First-principles data

Q: What does DFT-HSE06 give for Ga4Al3NSb6 (R3m)?
A: The N(E) within ~0.4 eV of EF is 0.059 states/eV per atom.

Q: What does DFT-PBEsol give for SrMgSn2Al (I-4m2)?
A: The ρλ along the c-axis is 12.62 10⁻¹⁶ Ω m².

Q: What does SevenNet-0 (machine-learned potential) give for Cd2ZnO3 (Cc)?
A: The bulk modulus is 105 GPa.

Q: What does DFT-HSE06 give for Zn2HfSnO6 (R3)?
A: The formation energy from the elements is -2.11 eV per atom.

Task: estimate the DFT-PBEsol result for Ga2Si2O7 (Fd-3m).
Answer: cell volume per atom 8.7 Å3/atom

Task: estimate the SOGGA result for MgNi2Ga (P4/mmm).
Answer: formation energy from the elements -0.32 eV per atom

Task: estimate the DFT-PBEsol result for MgAg2SiSe4 (I-42m).
Answer: N(E) within ~0.2 eV of EF 0.040 states/eV per atom

Q: What does optB88-vdW give for cubic CaZrO3?
A: The theoretical Eg is 3.36 eV.

Task: estimate the MACE-MPA-0 (machine-learned potential) result for GaSnSb (P-3m1) (uniaxial strain ε = +3% along [1-100]).
Answer: cell volume per atom 32.5 Å3/atom

Task: estimate the SevenNet-0 (machine-learned potential) result for cubic perovskite CsMgCl3.
Answer: formation energy from the elements -2.00 eV per atom

Q: What does SG4 give for ordered Ba0.5Sr0.5Te (R-3m)?
A: The cell volume per atom is 38.8 Å3/atom.

Task: estimate the DFT-PBEsol result for Ba3Te (C2/m).
Answer: theoretical Eg 0.00 eV

Q: What does DFT (LDA) give for VTe2 (P-3m1) (remark: doubtful)?
A: The lowest zone-centre optic mode frequency (negative when imaginary) is 110.8 cm-1.

Task: estimate the DFT (LDA) result for rock-salt ScSe (Fm-3m) (+2% biaxial strain in the (001) plane) (remark: without LO-TO splitting).
Answer: highest Γ-point phonon frequency 265 cm-1

Task: estimate the DFT (LDA) result for Ge2As2Te5 (P-3m1) (-0.75% uniaxial strain along [11-20]).
Answer: lowest zone-centre optic mode frequency (negative when imaginary) -49.39 cm-1

As measured, unstrained Nb3Ge (Pm-3n) has a volume of 17.25 Å³/atom (diffraction).
Q: What does PET-OMat-S (machine-learned potential) give for A15 Nb3Ge (uniaxial strain ε = -1.5% along [001])?
A: The cell volume per atom is 17.2 Å3/atom.